Simulation summary

Crystal  Symmetry  measured  Functional  Result
LaPt$_{4}$B$_{4}$  P4$_{2}$/n  -  DFT-PBE  elastic shear modulus 49 GPa; Young's modulus of elasticity 136 GPa
elpasolite Rb$_{2}$KInF$_{6}$  -  -  PBE0  computed energy gap 8.23 eV
Cs$_{2}$LiAgCl$_{6}$  I4/mmm  -  r2SCAN+rVV10  net magnetic moment μ 0.00 μ_B/atom
MoCrP2  P63/mmc  -  DFT (r2SCAN)  elastic shear modulus 106 GPa; Young's modulus of elasticity 253 GPa
lithium lutetium silicate (LiLuSiO$_{4}$)  Pnma  -  an optimally tuned hybrid with spin-orbit coupling  computed energy gap 8.24 eV
InAlSb2  P-4m2  -  r2SCAN+rVV10  crystallographic density D$_{x}$ 5.04 g cm⁻³; energy relative to competing phases 7 meV atom⁻¹; cohesive energy 3.21 eV per atom
ScBC  P6$_{3}$/mmc  -  rev-vdW-DF2  net magnetic moment μ 0.00 μ_B/atom
aluminum oxychloride (AlOCl)  Pmmn  density = 2.6 g/cm³ (powder, X-ray density, X-ray diffraction)  r2SCAN+rVV10  crystallographic density D$_{x}$ 2.95 g cm⁻³; cohesive energy 5.33 eV per atom
TlMgBrCl$_{2}$  P4/mbm  -  hybrid DFT (HSE06)  computed energy gap 4.34 eV
Ba2EuCu3O7  Pmmm  -  DFT (r2SCAN)  net magnetic moment μ 0.00 μ_B/atom
CaRh2B2  Fddd  -  DFT-PBE  elastic shear modulus 53.2 GPa; Young's modulus of elasticity 143 GPa
YMnPO  P4/nmm  -  r2SCAN+rVV10  crystallographic density D$_{x}$ 4.97 g cm⁻³; energy relative to competing phases -44 meV atom⁻¹; cohesive energy 5.79 eV per atom
cobalt trifluoride (CoF$_{3}$)  R$\bar{3}$c  volume = 12.09 Å³/atom (diffraction)  DFT (r2SCAN)  V/N 12.0 Å³/atom
GdCoIr$_{2}$B$_{2}$  Cmmm  -  DFT (r2SCAN)  bulk modulus 241 GPa
Hf8B2As2Te5  R-3m  -  r2SCAN+rVV10  E$_{form}$ -0.91 eV per atom
Sr$_{2}$HgF$_{6}$  P$\bar{3}$m1  -  DFT (r2SCAN)  net magnetic moment μ 0.00 μ_B/atom
CsTl4BrF4  Cmmm  -  r2SCAN+rVV10  V/N 24.6 Å³/atom
hexagonal Gd2O3  P-3m1  -  r2SCAN+rVV10  net magnetic moment μ 0.00 μ_B/atom
NbSiSe$_{2}$Br$_{6}$  P1  -  r2SCAN+D4  V/N 31.0 Å³/atom
CaMo$_{6}$Se$_{2}$S$_{6}$  R$\bar{3}$  -  DFT (r2SCAN)  crystallographic density D$_{x}$ 5.55 g cm⁻³; energy relative to competing phases 33 meV atom⁻¹; cohesive energy 4.86 eV per atom; D(E$_{F}$) 0.52 per eV per atom
K$_{2}$Na$_{2}$BeP$_{2}$  R$\bar{3}$m  -  DFT (r2SCAN)  computed energy gap 1.53 eV
BaSiN$_{2}$  I222  BaSiN2 (Cmce): optical gap = 4.1 eV (roughly, at an unstated temperature)  hybrid DFT (HSE06)  computed energy gap 2.94 eV
GdMgAg$_{2}$  Fm$\bar{3}$m  -  r2SCAN+rVV10  V/N 21.2 Å³/atom
Y$_{2}$Ir$_{3}$Al  R$\bar{3}$m  -  DFT (r2SCAN)  net magnetic moment μ 0.00 μ_B/atom